Computed values

compound & symmetry & system & theory & result & observed \\
\hline
Ge4SSeTe2 & Cm & - & HSE06@PBE & theoretical minimum direct band gap 0.685 eV & - \\
manganese sulfide (MnS) & #166 & - & r²SCAN & unit cell dimension a 3.658 Å; cell parameter along the c axis 8.913 Å & - \\
InGa$_{2}$Al$_{2}$Sb$_{2}$As$_{3}$ & #8 & - & DFT-LDA & mean atomic volume 25.5 Å^3/atom & - \\
Sn$_{3}$Si$_{3}$N$_{8}$ & #174 & carbon at the nitrogen position (next to 3 Si), 1 out of 16 & r²SCAN & unit cell dimension a 8.285 Å; cell parameter along the c axis 3.144 Å; mean dopant-site bond length (CN = 3) 1.835 Å; per-atom volume change ΔV/V$_{0}$ 1.655 % & - \\
α-cristobalite SiO2 & P41212 & - & HSE06@PBE & theoretical band gap E$_{g}$ 7.43 eV & SiO2 (amorphous, fused silica): band gap = 8.7 eV \\
copper gallium sulfide (CuGaS$_{2}$) & #156 & - & GGA-PBEsol & electronic density of states near the Fermi level (within about 0.2 eV) 0.103 states/eV per atom & - \\
Hf$_{3}$TiTe$_{8}$ & #10 & - & PBE+D3(BJ) & mean atomic volume 27.6 Å^3/atom & - \\
perovskite barium zirconium sulfide & #62 & - & GGA-PBEsol & mean atomic volume 24.4 Å^3/atom & - \\
beta-Si3N4 & P63/m & (0001) surface, 7.3 Å film & PBE0@PBE & theoretical minimum direct band gap 4.041 eV & bulk Si3N4 (cubic spinel, Fd-3m): band gap = 4.8 eV (powder, soft X-ray absorption and emission spectroscopy) \\
NiCu$_{6}$ & #12 & (100) surface, slab thickness = 8.3 Å & r²SCAN & surface formation energy 1.76 J/m² & - \\
InGa & #221 & (110) surface, slab thickness = 12.5 Å & GGA-PBE & work function φ 3.87 eV & - \\
BaSrAl$_{7}$Ge & #99 & neutral oxygen in an interstitial position, 30-atom cell, μ$_{i}$ = μ$_{i}$(pure element) & MACE-MPA-0 (machine-learned potential) & defect formation energy -4.51 eV & - \\
fluorite-type CoSi2 & Fm-3m & neutral B interstitial, 48-atom cell & r²SCAN & electronic density of states near the Fermi level (within about 0.4 eV) 0.259 states/eV per atom & - \\
BaCo$_{2}$As$_{2}$ & #139 & (101) surface, slab thickness = 3.7 Å & r²SCAN & net spin moment 0.59 Bohr magnetons per atom & - \\
Mg3Sb2 & P-3m1 & under -1.5% of biaxial strain in the (0001) plane & BLYP & theoretical largest gap near E$_{F}$ 0.474 eV; theoretical occupied-unoccupied gap 0.474 eV & unstrained Mg3Sb2 (P-3m1): band gap = 0.82 eV (0 K) \\
zirconium titanate (ZrTiO$_{4}$) & #4 & (001) surface, slab thickness = 5.1 Å & GGA-PBEsol & valence band maximum below the vacuum level 4.47 eV & - \\